We ran HISS on the LaAu<sub>2</sub>Ag<sub>2</sub>(100) surface (No. 139) (slab thickness = 6.0 Å) and found that its calculated band gap is 0.00 eV.
When MgSc<sub>3</sub>Ru<sub>2</sub>Ir<sub>2</sub>Zn<sub>4</sub> (No. 8) is calculated with DFT-PBEsol, the formation energy is -0.43 eV/atom.
When a Re dopant on a Si site (site 2 of 2) in silicon(IV) selenide (No. 14) (1 of 8 replaced) is calculated with HSE06+D3(BJ) (remark: doubtful: this method may have relaxed the cell to another structure than the given one), the substitution energy is 2.57 eV.
When the Pb<sub>2</sub>CdSTe<sub>2</sub>(11-20) surface (No. 164) (slab thickness = 13.0 Å) is calculated with PET-MAD-S 1.6 (machine-learned potential) (remark: doubtful: the cells may differ in a second way, such as a distortion that only some of them made, so their differences needn't come from the stated change), the surface energy is 0.19 J/m2.
We ran r²SCAN+D3(BJ) on the CaMg<sub>3</sub>Zn(010) surface (No. 11) (slab thickness = 8.5 Å) (remark: doubtful) and found that its density of states within about 0.2 eV of the Fermi level is 0.453 states/eV per atom.
We ran DFT (r2SCAN) on a neutral In monovacancy (next to 12 Cu, 1 In and 3 Sn) in Cu<sub>8</sub>In<sub>3</sub>Sn (No. 8) (36-atom supercell) and found that its mean outward shift of the defect site's first shell of neighbours is -0.069 Å and its largest shift of a host atom is 0.463 Å.
When the Pb<sub>2</sub>CdS<sub>3</sub>(100) surface (No. 44) (slab thickness = 10.6 Å) is calculated with DFT (LDA), the electron affinity is 4.42 eV.
We ran HSE12s on the ordered Mg<sub>0.25</sub>Zn<sub>0.75</sub>O(110) surface (No. 63) (slab thickness = 11.0 Å) and found that its calculated smallest direct gap is 3.555 eV. Experimentally, Mg0.25Zn0.75O (alloy, wurtzite, P63mc) has a band gap of 3.8 eV (film, 300 K, optical absorption).